HSE12s gives InCuAgY [#44] a volume of 20.0 Å³ per atom.
DFT (LDA) predicts that ZnIn2Zr3 [#123] has a volume of 19.5 Å³ per atom.
SevenNet-l3i5 (machine-learned potential) gives MgSr3O [#221] a volume of 31.1 Å³ per atom.
vdW-DF2 predicts that W3Ta2C5 [P-6m2] has a volume of 11.5 Å³ per atom.
HISS+SOC predicts that BaGa2O4 [I41/a] has a volume of 13.8 Å³ per atom.
DFT-r2SCAN gives wurtzite AlAs [#186] a volume of 22.9 Å³ per atom. As measured, AlAs (F-43m) has a volume of 22.67 Å³/atom (diffraction).
DFT-PBEsol gives ordered Mg0.75Cd0.25 [#221] a volume of 21.4 Å³ per atom.
rev-vdW-DF2 gives AuTeH [#2] a volume of 25.7 Å³ per atom.
r²SCAN+D4 gives Ba4P2IBr [P2/m] a volume of 38.9 Å³ per atom.
AM05 predicts that V2C [#162] has a volume of 10.6 Å³ per atom. In experiments on V2C (Pbcn), the volume is 10.99 Å³/atom (diffraction).
DFT-HSE06 predicts that CdHgS2 [P-4m2] has a volume of 25.7 Å³ per atom.
DFT-r2SCAN gives BaCu2GeSe4 [I222] (-1.5% biaxial strain in the (001) plane) a volume of 25.7 Å³ per atom.